{"compound": "Cu4Ga3PtY2", "space_group": "P-4m2, No. 115", "system": "neutral Pt-on-Ga antisite defect (5-fold site), 30-site supercell", "method": "DFT (PBEsol)", "DOS within ~0.4 eV of E_F [states/eV per atom]": 0.511}
{"compound": "Co2MnNi4Pd", "space_group": "Pmmm, No. 47", "method": "DFT (r2SCAN)", "DOS within ~0.4 eV of E_F [states/eV per atom]": 0.839, "spin polarisation near the Fermi level [%]": -63.82, "max. atomic spin moment m_s [Bohr magnetons]": 3.512}
{"compound": "Ga3Mg", "space_group": "I4/mmm, No. 139", "method": "hybrid DFT (HSE06)", "DOS within ~0.4 eV of E_F [states/eV per atom]": 0.312}
{"compound": "Sm2Ti2O5S2", "space_group": "I4/mmm", "method": "DFT (PBEsol)", "DOS within ~0.4 eV of E_F [states/eV per atom]": 1.224, "spin polarisation near the Fermi level [%]": 97.90, "max. atomic spin moment m_s [Bohr magnetons]": 5.061}
{"compound": "Ba2CaAu3Sn4", "space_group": "P-4m2", "method": "DFT (PBEsol)", "DOS within ~0.4 eV of E_F [states/eV per atom]": 0.503}
{"compound": "GeSi10Sn3", "space_group": "Cm, No. 8", "method": "hybrid DFT (HSE06)", "DOS within ~0.4 eV of E_F [states/eV per atom]": 0.041}
{"compound": "Co3Ge2Si", "space_group": "P6/mmm, No. 191", "method": "DFT (r2SCAN)", "remark": "doubtful", "DOS within ~0.4 eV of E_F [states/eV per atom]": 0.478}
{"compound": "Hf2Se10TiZr2", "space_group": "P3m1, No. 156", "system": "neutral Ti-on-Hf antisite defect (site 1 of 2), 45-site supercell", "method": "rVV10", "DOS within ~0.4 eV of E_F [states/eV per atom]": 0.259}
{"compound": "La2AgCu4Ge3", "space_group": "P-4m2", "method": "r2SCAN+SOC", "DOS within ~0.4 eV of E_F [states/eV per atom]": 0.382}
{"compound": "AlSiSrZn2", "space_group": "I4mm, No. 107", "system": "neutral Sr vacancy, 25-site supercell", "method": "hybrid DFT (HSE06)", "DOS within ~0.4 eV of E_F [states/eV per atom]": 0.240}
{"compound": "Co2Cu3NiRu", "space_group": "Fmm2, No. 42", "method": "DFT (PBEsol)", "DOS within ~0.4 eV of E_F [states/eV per atom]": 0.962, "spin polarisation near the Fermi level [%]": -28.21, "max. atomic spin moment m_s [Bohr magnetons]": 1.624}
{"compound": "CuAl2-type iron digermanide", "experiment": "ordered moment = 1.2 μB (for Fe)", "method": "hybrid DFT (HSE06)", "DOS within ~0.4 eV of E_F [states/eV per atom]": 0.259, "spin polarisation near the Fermi level [%]": 22.78, "max. atomic spin moment m_s [Bohr magnetons]": 2.687}
{"compound": "Cr3Nb2Si", "space_group": "R-3m, No. 166", "system": "neutral Cr vacancy, 24-site supercell", "method": "DFT (r2SCAN)", "DOS within ~0.4 eV of E_F [states/eV per atom]": 0.731}
{"compound": "InN2Ti3", "space_group": "P63/mmc, No. 194", "system": "neutral In-on-Ti antisite defect (6-fold site), 48-site supercell", "method": "r2SCAN+D3(BJ)+SOC", "DOS within ~0.4 eV of E_F [states/eV per atom]": 0.516}
{"compound": "Pt12ScSn3", "space_group": "P4/mmm, No. 123", "system": "neutral Sc-on-Sn antisite defect (site 1 of 2), 32-site supercell", "method": "DFT (PBEsol)", "DOS within ~0.4 eV of E_F [states/eV per atom]": 0.474}
{"compound": "cobalt monoaluminide", "space_group": "P213, No. 198", "method": "DFT-LDA", "DOS within ~0.4 eV of E_F [states/eV per atom]": 0.954}